Calculated properties

Q: What does MACE-MPA-0 (machine-learned potential) give for ordered CdS0.25Se0.25Te0.5 [P3m1, #156] (+0.75% biaxial strain in the (0001) plane)?
A: The strain-induced change in total energy is 0.779 meV per atom and the mean in-plane stress σ_∥ (positive = tensile) is 0.506 GPa.

Q: What does LDA (VWN) give for PdAs2 [I4/mmm, #139]?
A: The near-Fermi-level density of states (DOS, window half-width ≈ 0.2 eV) is 0.412 states/eV per atom and the ⟨v_F⟩ is 7.888 10⁵ m/s.

Task: estimate the DFT-PBEsol result for ordered Zr0.5Ti0.5V2Si6 [P2, #3].
Answer: heat of formation -0.58 eV/atom

Task: estimate the HSE06@PBE result for Lu2SSe2 [P-6m2, #187].
Answer: calculated bandgap 1.90 eV

Task: estimate the DFT-PBE result for D022 TaPd3.
Answer: volume per atom 15.6 Å^3/atom
As measured, it has a volume of 15.01 Å³/atom (diffraction).

Q: What does DFT-PBEsol give for an isolated sheet of ZrNCl (+1.2% biaxial strain in its plane)?
A: The average nearest-neighbor distance ⟨d_NN⟩ is 2.294 Å, the height difference Δz between the highest and lowest atoms is 5.554 Å, the shortest N–X distance (X in the first shell) is 2.138 Å and the longest N bond length in the first coordination shell is 2.154 Å.

Task: estimate the DFT (r2SCAN) result for YInAlN3 [P3m1, #156] (-1% biaxial strain in the (0001) plane).
Answer: hole effective mass (harmonic mean over directions) 0.728 m₀

Q: What does SevenNet-0 (machine-learned potential) give for TaSi3C4 [P3m1]?
A: The bulk modulus B_0 is 200 GPa.

Task: estimate the PET-OMAD-S (machine-learned potential) result for ordered In1.25Ga0.75O3 [P1, #1] (+1% biaxial strain in the (001) plane).
Answer: volume per atom 11.2 Å^3/atom

Q: What does DFT-PBEsol give for FePtPd2 [Fm-3m, #225] (at 6 GPa)?
A: The a-axis lattice constant is 6.065 Å, the crystallographic density D_x is 13.81 g cm⁻³, the average nearest-neighbor distance ⟨d_NN⟩ is 2.626 Å, the shortest Fe–X distance (X in the first shell) is 2.626 Å, the longest Fe bond length in the first coordination shell is 2.626 Å and the volume strain ε_V is -2.680 %.

Q: What does HSE06@PBE give for ordered W0.25Mo0.75Te2 [Pmm2, #25] (+1.5% shear strain between [010] and [001])?
A: The calculated bandgap is 1.12 eV.

Task: estimate the DFT-PBE result for TaVN2 [P-6m2] (+1.2% biaxial strain in the (10-10) plane) (remark: doubtful).
Answer: near-Fermi-level density of states (DOS, window half-width ≈ 0.2 eV) 0.081 states/eV per atom

Q: What does MACE-MPA-0 (machine-learned potential) give for CoNiSi2 [P21, #4]?
A: The heat of formation is -0.54 eV/atom.

Q: What does DFT (r2SCAN) give for Hf2CSi [Pmmn, #59] (at 3 GPa)?
A: The volume per atom is 15.4 Å^3/atom.

Q: What does MACE-MPA-0 (machine-learned potential) give for SrPbSn2O6 [Pmm2, #25]?
A: The volume per atom is 14.1 Å^3/atom.

Task: estimate the DFT-PBEsol result for 2H-Si0.5Ge0.5.
Answer: calculated min. direct gap 0.404 eV

Task: estimate the PW91 result for TaZn2 [Cmmm] (-0.8% uniaxial strain along [001]).
Answer: near-Fermi-level density of states (DOS, window half-width ≈ 0.2 eV) 0.290 states/eV per atom

Task: estimate the MACE-MPA-0 (machine-learned potential) result for ordered Sn0.4Si0.6 [Imm2, #44] (-1% biaxial strain in the (100) plane).
Answer: volume per atom 25.6 Å^3/atom

Q: What does DFT-PBE give for Mg3Cd3S5Se [P3m1] (+6.75% shear strain between [1-100] and [11-20])?
A: The strain-induced change in total energy is 6.168 meV per atom and the shear stress component is 1.158 GPa.

Q: What does rev-vdW-DF2 give for WMoTe4 [P-3m1] (+1.6% biaxial strain in the (0001) plane, other dimensions held) (remark: doubtful)?
A: The strain-induced change in total energy is 6.027 meV per atom.

Task: estimate the hybrid DFT (HSE06) result for Al7P2As5 [R3m, #160].
Answer: calculated min. direct gap 2.959 eV

Task: estimate the LDA (VWN) result for PdS2 [P-3m1, #164] (remark: doubtful: it includes the strain energy of another functional's geometry).
Answer: structural energy difference relative to the Pbca form 26.68 meV per atom

Task: estimate the DFT-PBEsol result for BaSrNI [R3m].
Answer: a-axis lattice constant 4.054 Å, c-axis lattice parameter 24.03 Å, crystallographic density D_x 5.329 g cm⁻³ and average nearest-neighbor distance ⟨d_NN⟩ 2.881 Å

Q: What does PBEsol+D3(BJ) give for clinopyroxene MgGeO3 [C2/c, #15]?
A: The volume per atom is 10.9 Å^3/atom.
In experiments on it, the volume is 10.88 Å³/atom (293 K, diffraction).

Task: estimate the PBE+D3(BJ) result for AlB3As4 [Imm2, #44].
Answer: lowest zone-center optical phonon frequency (negative if imaginary) -182.7 cm^-1

Q: What does DFT (r2SCAN) give for an isolated sheet of GeSb2Te4?
A: The calculated bandgap is 0.57 eV.

Task: estimate the DFT-PBEsol result for SnSiGeO6 [P1, #1] (+0.8% biaxial strain in the (010) plane).
Answer: longest Sn bond length in the first coordination shell 1.950 Å and lattice strain Δd/d_0 of the (010) planes -0.764 %

Q: What does DFT-PBE give for ordered Sc0.6In0.4N [C2/m, #12] (+0.5% uniaxial strain along [001]) (remark: doubtful: the differences between the cells may be largely numerical noise or rounding)?
A: The hole effective mass (harmonic mean over directions) is 0.478 m₀.

Task: estimate the DFT (r2SCAN) result for ordered Cd0.5Hg0.5Te [P-4m2, #115] (+2% biaxial strain in the (100) plane).
Answer: calculated bandgap 0.17 eV

Q: What does DFT (LDA) give for TaNb2CN2 [C2, #5] (+1.2% biaxial strain in the (100) plane)?
A: The volume per atom is 10.8 Å^3/atom.

Task: estimate the PET-OMAD-S+D3(BJ) (machine-learned potential) result for ordered Sn0.75Si0.25S0.5Se1.5 [P-3m1, #164].
Answer: heat of formation -0.40 eV/atom

Task: estimate the RPBE result for NbRu [P4/mmm] (remark: without LO-TO splitting).
Answer: highest-frequency Γ mode without LO–TO splitting 148 cm^-1